Computed values

Q: What does r2SCAN meta-GGA give for cubic PuAl₃ (remark: not the ground state)?
A: The net spin moment is 1.35 μB/atom.

Task: estimate the HISS result for UFe₄Si₄ (space group No. 87) ((001) in-plane biaxial strain of +3.6%, no out-of-plane cell relaxation) (remark: not the ground state).
Answer: DOS within ~0.2 eV of EF 0.197 states/eV per atom, spin polarization near EF -19.25 % and maximum spin magnetic moment on a single atom 2.046 μB

Task: estimate the r2SCAN meta-GGA result for Zr₅Ni₄Al (space group No. 83) ([110] axis strained uniaxially by +1.6%).
Answer: DOS within ~0.2 eV of EF 0.615 states/eV per atom, E(ε) − E(0) 1.770 meV per atom and σ (uniaxial, tension positive) 2.235 GPa

Q: What does HSE06 hybrid DFT give for 2H-Si ([0001]–[11̄00] shear strain: +1.5%)?
A: The mean NN distance is 2.347 Å, the min. Si–1NN distance is 2.346 Å and the maximum first-shell bond length around silicon is 2.369 Å.

Task: estimate the TM result for Cs2PbF6 (space group Fm-3m).
Answer: electron effective mass m* 1.02 m_0

Q: What does LDA+SOC give for L12 TiCo₃?
A: The DOS within ~0.2 eV of EF is 1.449 states/eV per atom, the maximum spin magnetic moment on a single atom is 0.137 μB and the maximum absolute site-resolved orbital moment m_orb is 0.010 μB.

Task: estimate the HSE06 hybrid DFT result for Mg₂Ni₁₀As₃P (space group No. 5).
Answer: E_form -0.34 eV per atom

Q: What does SCAN give for K₄ThS₄ (space group No. 12) (remark: doubtful)?
A: The hole eff. mass (directional harmonic avg.) is 1.890 m_0.

Task: estimate the M08-SO result for ZrTi₂Pt₃Si₃ (space group No. 156) (-1% isotropic strain within the (0001) plane).
Answer: calculated band-gap energy 3.75 eV

Task: estimate the r2SCAN meta-GGA result for B₄SbAsP₂ (space group No. 6) ([010]–[001] shear strain: +1.5%).
Answer: calculated direct band gap 0.795 eV

Task: estimate the HSE06 hybrid DFT result for double perovskite Sr₂AlNbO₆ ((001) in-plane biaxial strain of +3%, no out-of-plane cell relaxation).
Answer: mean NN distance 2.125 Å, min. O–1NN distance 1.906 Å and maximum first-shell bond length around oxygen 2.007 Å

Task: estimate the DFT-LDA result for Mo₂Ag₂CoAl₃ (space group No. 99).
Answer: DOS within ~0.2 eV of EF 0.821 states/eV per atom, spin polarization near EF -5.18 % and maximum spin magnetic moment on a single atom 1.167 μB

Q: What does DFT (PBEsol) give for AuCuZn₄ (space group No. 12)?
A: The lowest zone-centre optic mode frequency (negative when imaginary) is 85.55 1/cm.

Task: estimate the DFT (PBEsol) result for InGaP2 (space group P3m1) (-0.75% biaxial strain in the (0001) plane).
Answer: cell volume per atom 22.5 Å³ per atom

Task: estimate the vdW-DF2 result for Hf2V3Rh (space group R-3m) (+1% biaxial strain in the (0001) plane, other dimensions held).
Answer: calculated band-gap energy 0.00 eV

Q: What does DFT (PBEsol) give for orthorhombic AgInS₂?
A: The calculated direct band gap is 0.402 eV.
In experiments on AgInS2 (Pna21), the band gap is 1.98 eV (300 K, polarized electroreflectance).